We ran r2SCAN on La₂Pt₃AuGe₄ [P4̄m2] and found that its ε″ (interband, 3 eV) is 9.0 and its ε″ (interband, 5 eV) is 8.5.
We ran r2SCAN shifted to the HSE06 gap with spin–orbit coupling on CaPb₄S₅ [Immm] and found that its zero-frequency electronic refractive index is 3.60, its high-frequency dielectric constant ε_∞ is 13.0, its refractive index n (λ = 589 nm) is 4.27, its long-wavelength Δn is 0.281, its birefringence at 589 nm is 0.503 and its direct optical absorption onset E_onset at 1 μm⁻¹ is 0.89 eV.
When LiPd2S3 [R-3m] is calculated with HSE06, the calculated E_gap is 1.2 eV.
We ran r2SCAN+U shifted to the HSE06 gap on Ba₅Y₈Mn₄O₂₁ [I4/m] and found that its zero-frequency electronic refractive index is 2.00, its high-frequency dielectric constant ε_∞ is 3.99, its refractive index n (λ = 589 nm) is 2.04, its long-wavelength Δn is 0.025, its birefringence at 589 nm is 0.029 and its constringence is 34.
When CuSe [Cmcm] is calculated with r2SCAN+rVV10, the average volume per atom is 20 Å³/atom. As measured, CuSe (P63/mmc) has a volume of 19.31 Å³/atom (diffraction).
When YAu₂Sn [P6₃/mmc] is calculated with r2SCAN, the orbital-resolved DOS at E_F for Y 4d (eV⁻¹ per Y atom) is 0.62, the orbital-resolved DOS at E_F for Au 5d (eV⁻¹ per Au atom) is 0.097, the orbital-resolved DOS at E_F for Sn 5s (eV⁻¹ per Sn atom) is 0.046 and the orbital-resolved DOS at E_F for Sn 5p (eV⁻¹ per Sn atom) is 0.51.
When C₉H₂₁O₄P [P6₃] is calculated with r2SCAN+rVV10, the avg. Bader charge (C) is -0.06 e, the avg. Bader charge (H) is 0.12 e, the avg. Bader charge (P) is 3.15 e and the avg. Bader charge (O) is -1.27 e.
We ran r2SCAN shifted to the HSE06 gap on RbCaP₃O₉ [P6̄c2] and found that its direct optical absorption onset E_onset at 1 μm⁻¹ is 8.29 eV, its calculated blueshift of the absorption onset from the bandgap is 1.33 eV, its direct optical absorption onset E_onset at 10 μm⁻¹ is 9.02 eV, its 589 nm absorption coefficient due to k-conserving transitions is 0.00 per μm and its theoretical maximum power conversion efficiency of a 0.5 μm thick solar cell from direct absorption is 0.0 %.
We ran r2SCAN on Sc₈Al₂Sn [C2/m] and found that its DOS(E_F) (with SOC) is 0.61 per eV per atom.
We ran r2SCAN on Zr₂As [P6̄2m] and found that its average volume per atom is 20 Å³/atom.
We ran r2SCAN on ScAu₄In [Cmmm] and found that its unscreened intraband plasma energy is 5.01 eV, its minimum unscreened plasma energy over polarizations is 4.65 eV, its lowest plasmon excitation energy is 11.03 eV, its percentage of solar radiation absorbed by an opaque slab is 41 %, its visible transmittance T_vis at a film thickness of 10 nm is 20 % and its width of the photon-energy range with hyperbolic dispersion is 0.00 eV.
We ran r2SCAN on CaIr₄B₄ [P4₂/n] and found that its avg. Bader charge (Ca) is 1.47 e, its avg. Bader charge (Ir) is -0.54 e and its avg. Bader charge (B) is 0.17 e.
When La₆NiSn₂ [Fm3̄m] is calculated with r2SCAN, the average volume per atom is 31 Å³/atom.
When BaGaSi [P-6m2] is calculated with r2SCAN, the Ga–Si nearest-neighbor distance is 2.44 Å and the Ba–Ga nearest-neighbor distance is 3.56 Å.
When C₄H₂₀Cl₄CoN₂O₄ [P1̄] is calculated with r2SCAN+U+rVV10, the n(C 2p) per atom summed over filled states is 2.8, the barycentre of the filled part of the C 2p band referenced to the valence band edge E_v is -5.50 eV, the n(O 2p) per atom summed over filled states is 4.9, the barycentre of the filled part of the O 2p band referenced to the valence band edge E_v is -4.68 eV, the n(Cl 3p) per atom summed over filled states is 5.7 and the barycentre of the filled part of the Cl 3p band referenced to the valence band edge E_v is -1.43 eV.
When V₃MnRu₂ [P4/mmm] is calculated with r2SCAN, the K_0 is 171 GPa.